DFT results

OFR2 predicts that dolomite-type SrMgC<sub>2</sub>O<sub>6</sub> has an atomic volume of 11.4 Å³ per atom.
rev-vdW-DF2 predicts that SnPtS<sub>2</sub>Se<sub>2</sub> in P-3m1, No. 164 has an atomic volume of 22.4 Å³ per atom.
PET-OMat-S (machine-learned potential) predicts that NbAu<sub>4</sub> in I4/m, No. 87 has an atomic volume of 17.8 Å³ per atom.
SevenNet-l3i5 (machine-learned potential) gives wurtzite-stannite MgCu<sub>2</sub>SiS<sub>4</sub> (under biaxial strain of -3.6% in the (010) plane) an atomic volume of 18.4 Å³ per atom. Experimentally, unstrained MgCu2SiS4 (Pmn21) has a volume of 18.83 Å³/atom (293 K, diffraction).
r2SCAN gives ScSi<sub>2</sub>NbO<sub>8</sub> in I-4m2, No. 119 an atomic volume of 10.4 Å³ per atom.
PET-OMAD-S (machine-learned potential) predicts that SnSi<sub>2</sub> in Imma, No. 74 has an atomic volume of 24.0 Å³ per atom.
PBEsol gives NaInTe<sub>2</sub> in C2, No. 5 an atomic volume of 32.2 Å³ per atom. As measured, NaInTe2 (I4/mcm) has a volume of 31.53 Å³/atom (diffraction).
r2SCAN gives La4Zr4Bi3Pb in I4mm an atomic volume of 29.7 Å³ per atom.
OFR2 gives CaCu<sub>2</sub>Sn<sub>2</sub> in C2/m, No. 12 (uniaxial strain ε = -1.5% along [001]) an atomic volume of 20.6 Å³ per atom.
PET-OMAD-S (machine-learned potential) predicts that ordered BeCdZn<sub>0.5</sub>Hg<sub>0.5</sub>S<sub>3</sub> in Cm, No. 8 has an atomic volume of 20.1 Å³ per atom.
LDA gives TaCu<sub>3</sub> in P6<sub>3</sub>/mmc, No. 194 an atomic volume of 12.6 Å³ per atom.
PBEsol predicts that ordered Al<sub>1.5</sub>Ga<sub>0.5</sub>CO in Fmm2, No. 42 (uniaxial strain ε = +0.8% along [010]) has an atomic volume of 11.5 Å³ per atom.
PBEsol gives In<sub>4</sub>O<sub>5</sub>Te in C2/m, No. 12 an atomic volume of 17.1 Å³ per atom.
r2SCAN gives Nb3Mo3Pt2 in R32 an atomic volume of 16.4 Å³ per atom.
HSE06 predicts that In<sub>2</sub>TeMoO<sub>8</sub> in Cmmm, No. 65 has an atomic volume of 12.1 Å³ per atom.
r2SCAN predicts that NiSi<sub>2</sub>P<sub>3</sub> in Imm2, No. 44 has an atomic volume of 17.1 Å³ per atom.
PBEsol predicts that ZrSi<sub>3</sub>CGe<sub>3</sub> in R3m, No. 160 has an atomic volume of 19.7 Å³ per atom.
r2SCAN+SOC predicts that LiScAlBiO<sub>6</sub> in R3, No. 146 (uniaxial strain ε = +1.5% along [1-100]) has an atomic volume of 11.0 Å³ per atom.
HISS predicts that stannite copper cadmium tin sulphide in I-42m, No. 121 has an atomic volume of 21.3 Å³ per atom.
PBEsol+D3 predicts that Na2SrSnCl6 in R3 (remark: doubtful: it relaxed to a cell whose proportions differ from the given one's by over 8%) has an atomic volume of 26.6 Å³ per atom.
r2SCAN predicts that SbTeSe in P-1, No. 2 (remark: doubtful: the cell's symmetry or starting geometry may have kept it from a lower structure) has an atomic volume of 31.9 Å³ per atom.
WC gives CaLuS<sub>2</sub> in P4/mmm, No. 123 an atomic volume of 20.2 Å³ per atom.
LDA predicts that Zn<sub>2</sub>Si in Fm-3m, No. 225 (under biaxial strain of +2% in the (001) plane) has an atomic volume of 16.0 Å³ per atom.
MACE-MPA-0 (machine-learned potential) gives Na2TlInBr4 in P2/m (-1.5% uniaxial strain along [100]) an atomic volume of 33.0 Å³ per atom.